Simulation summary

Q: What does PBE+D3 give for a neutral vacant Ge site (Va_Ge) (site 2 of 2) in ordered Ge1.5Si1.5N4 (No. 5) (28-atom host supercell, chemical potentials taken from the elemental phases) (remark: doubtful: it includes the strain energy of another functional's geometry)?
A: The formation energy E_f is 7.38 eV.

Q: What does DFT (LDA) give for an isolated sheet of Mo4Te3SSe4?
A: The hole effective mass (harmonic mean over directions) is 0.679 m0.

Q: What does DFT (LDA) give for an isolated sheet of arsenic selenide (No. 166) (layer count 2)?
A: The computed E_gap is 0.40 eV.
In the lab, bulk As2Se3 (P21/c) shows a band gap of 1.99 eV (single crystal, 10 K, electroabsorption).

Q: What does MACE-MPA-0+D3(BJ) (machine-learned potential) give for the (010) surface of Mg5ZnO6 (Cmmm) (19.0 Å film)?
A: The surface energy σ is 1.17 J/m2.

Task: estimate the DFT (LDA) result for lead(II) bromide (No. 186).
Answer: computed E_gap 2.16 eV
As measured, PbBr2 (Pnma) has an optical gap of 3.97 eV (8 K, polarized reflectance).

Q: What does MACE-MPA-0 (machine-learned potential) give for Ga2B2N2SbAs (No. 6)?
A: The transverse acoustic velocity vT in polycrystalline form is 2.587 km/s and the Debye characteristic temperature from elastic data is 354.9 K.

Task: estimate the MEAM (force field) result for the (001) surface of fcc Ir (Fm-3m) (3.8 Å film).
Answer: surface energy σ 2.91 J/m2

Q: What does DFT-PBEsol give for K4Br3Cl (Im-3m)?
A: The formation energy per atom is -1.84 eV/atom.

Task: estimate the r2SCAN+D3(BJ) result for InAlSc2N4 (No. 8).
Answer: cell volume per atom 10.8 Å³ per atom

Q: What does DFT-PBE give for Zn substituting for Na (Zn_Na) in elpasolite (dipotassium sodium hexafluoroaluminate) (site fraction 1/4)?
A: The energy of substitution is 4.30 eV.

Q: What does PET-OMat-S (machine-learned potential) give for a palladium diselenide(010) slab (No. 205) (slab thickness = 9.4 Å)?
A: The surface energy σ is 0.20 J/m2.

Q: What does DFT-r2SCAN give for Sn substituting for Al (Sn_Al) in lithium aluminum disulfide (No. 156) (site fraction 1/9)?
A: The computed largest energy gap near the Fermi level is 0.979 eV and the computed E_LUMO − E_HOMO is 0.236 eV.

Task: estimate the DFT-r2SCAN result for Sn6Ge3PbSi2 (No. 5) (remark: doubtful: it includes the strain energy of another functional's geometry).
Answer: formation energy per atom 0.12 eV/atom

Task: estimate the DFT-PBEsol result for InAlO3 (C2/m).
Answer: average nearest-neighbor distance around In (CN = 6) 2.175 Å

Q: What does PBE+D3(BJ) give for Ge substituting for Al (site 3 of 4) in Al4Se3S (P3m1) (1 in 16) (remark: doubtful)?
A: The energy of substitution is 1.55 eV.

Task: estimate the DFT-r2SCAN result for a gallium antimonide(100) slab (No. 119) (slab thickness = 13.6 Å).
Answer: work function φ 4.29 eV
In the lab, GaSb (F-43m) shows a work function of 4 eV (single crystal, (100) face, p-type).

Task: estimate the DFT-PBEsol result for Sc substituting for Ta (Sc_Ta) in TaNb2TiC4 (No. 10) (site fraction 1/4).
Answer: energy of substitution -0.23 eV

Q: What does DFT-HSE06 give for an isolated sheet of tin monosulfide?
A: The E_vac − E_CBM is 2.91 eV.

Task: estimate the DFT-HSE06 result for a neutral Si vacancy (site 5 of 5) in SnSi5C6 (P3m1) (36-atom cell) (remark: doubtful: the moment doesn't fit the electron count, so bands are partly filled on this k-mesh).
Answer: computed largest energy gap near the Fermi level 0.608 eV, computed E_LUMO − E_HOMO 0.000 eV, net spin magnetisation per cell 1.111 μ_B and max. atomic spin moment ms 0.366 μ_B

Task: estimate the DFT (LDA) result for a slab cut parallel to the (11-20) plane of diyttrium carbide (approximately 7 Å thick, with La on the outermost Y sites).
Answer: work function φ 2.57 eV

Task: estimate the DFT (LDA) result for an isolated sheet of Mo3Se2STe3 (remark: doubtful: the cell and its end members may not have kept one structure).
Answer: mixing enthalpy ΔH_mix with respect to MoSeTe and MoSTe in the same 2D structure -3.330 meV atom⁻¹

Q: What does PBE+D4 give for InGaSe3 (R3m)?
A: The effective mass of electrons is 0.09 m0.

Task: estimate the MACE-MPA-0 (machine-learned potential) result for SnHf2GeO8 (No. 71).
Answer: cell volume per atom 11.9 Å³ per atom

Q: What does RPBE+D3 give for a neutral C-on-Ge antisite in a sheet of GeC (32-atom cell, Ge-rich)?
A: The formation energy E_f is -1.10 eV.

Task: estimate the SevenNet-0 (machine-learned potential) result for NbTiGe2Si2 (No. 5).
Answer: formation energy per atom -0.49 eV/atom

Task: estimate the WC result for bcc niobium (remark: doubtful).
Answer: density of electronic states g(E) within roughly 0.4 eV on either side of the Fermi level 1.409 states/eV per atom

Q: What does DFT-r2SCAN give for a Mo2W(100) slab (No. 69) (slab thickness = 6.3 Å)?
A: The surface energy σ is 3.70 J/m2.

Task: estimate the rVV10 result for WNbS2Se2 (No. 6).
Answer: density of electronic states g(E) within roughly 0.4 eV on either side of the Fermi level 0.506 states/eV per atom

Q: What does DFT-r2SCAN give for a NbAlN2(11-20) slab (No. 166) (slab thickness = 4.3 Å)?
A: The surface energy σ is 2.92 J/m2.

Q: What does HSE06@PBE give for a lithium gallate(110) slab (No. 123) (slab thickness = 8.5 Å)?
A: The computed direct gap Eg,dir is 2.480 eV.
In the lab, LiGaO2 (Pna21) shows an optical gap of 5.6 eV (at an unstated temperature, on a sample made by ion exchange).

Task: estimate the DFT-PBE result for a Hf2MgO5(001) slab (No. 63) (slab thickness = 5.2 Å).
Answer: surface energy σ 1.67 J/m2

Q: What does DFT-PBEsol give for SnZr2PbO8 (No. 35)?
A: The effective mass of electrons is 0.42 m0.